Calculated properties

When CuAl2-type iron digermanide (-0.8% uniaxial strain along [001]) is calculated with PBEsol, the atomic volume is 13.7 A^3/atom.
When O2 Sb1 Y2 [I4/mmm, #139] is calculated with HSE06, the atomic volume is 19.5 A^3/atom.
When strontium thioaluminate [I422, #97] (+1.6% biaxial strain in the (110) plane) is calculated with PBEsol, the atomic volume is 23.2 A^3/atom.
We ran r2SCAN+rVV10 on Ir2 S1 Se5 Zr1 [Cm, #8] (at 3 GPa) and found that its atomic volume is 20.1 A^3/atom.
We ran r2SCAN+rVV10 on As1 Au1 Sr1 [P6_3/mmc, #194] and found that its atomic volume is 24.5 A^3/atom.
We ran PBEsol on ordered CaC2N2Se1.5S0.5 [P1, #1] and found that its atomic volume is 17.9 A^3/atom.
Experiment gives CaCO3 (R-3c) at ambient pressure a volume of 12.14 Å³/atom (diffraction). When calcite (calcium carbonate) (at 8 GPa) is calculated with SevenNet-0+D3(BJ) (machine-learned potential), the atomic volume is 11.3 A^3/atom.
We ran r2SCAN on Mg2 S1 Se4 Te1 Zn4 [P1, #1] and found that its atomic volume is 24.3 A^3/atom.
We ran optPBE-vdW on Al1 Cd4 [Immm, #71] and found that its atomic volume is 22.2 A^3/atom.
When Cl6 K2 Rb1 Sc1 [R-3, #148] is calculated with HSE06, the atomic volume is 32.8 A^3/atom.
When Sb1 Te1 Y2 [C2/m, #12] is calculated with OFR2, the atomic volume is 28.6 A^3/atom.
Experimentally, NbAs (I41md) has a volume of 17.39 Å³/atom (diffraction). When NbAs [R3m] is calculated with PBEsol, the atomic volume is 17.3 A^3/atom.
When CaAsPN4 [Cc] is calculated with PBEsol, the atomic volume is 12.6 A^3/atom.
When H2 Lu2 Se1 Te1 [P-6m2, #187] (1 + 1 superlattice) is calculated with LDA, the atomic volume is 15.7 A^3/atom.
When PbGeTe4 [I422] is calculated with PBEsol, the atomic volume is 29.7 A^3/atom.
We ran MACE-MPA-0 (machine-learned potential) on Na2 O4 Si1 Sr1 [I-42m, #121] and found that its atomic volume is 13.7 A^3/atom.
We ran r2SCAN on ordered Y2NBr0.5Cl2.5 [Cm, #8] and found that its atomic volume is 23.4 A^3/atom.
When Be1 H1 Sb1 Sr1 [P3m1, #156] (-1.5% uniaxial strain along [0001]) is calculated with r2SCAN, the atomic volume is 19.0 A^3/atom.
We ran r2SCAN on As1 B2 N1 [P-4m2, #115] and found that its atomic volume is 9.5 A^3/atom.
When C4 Si1 Ti2 V1 [P3m1, #156] (-1% uniaxial strain along [11-20]) is calculated with HSE06, the atomic volume is 11.7 A^3/atom.
When Nb2ZnC [P63/mmc] (+1% biaxial strain in the (10-10) plane) is calculated with PBEsol, the atomic volume is 14.4 A^3/atom.
Measurements on Co1 Fe1 (Pm-3m) find a volume of 11.66 Å³/atom (diffraction). When Co1 Fe1 [Amm2, #38] is calculated with PBEsol (remark: doubtful), the atomic volume is 10.0 A^3/atom.
We ran PBEsol on As1 Cs1 Zn1 [Cmcm, #63] and found that its atomic volume is 29.8 A^3/atom.
We ran PBEsol on PbMg3Se2Te2 [Amm2] and found that its atomic volume is 30.6 A^3/atom.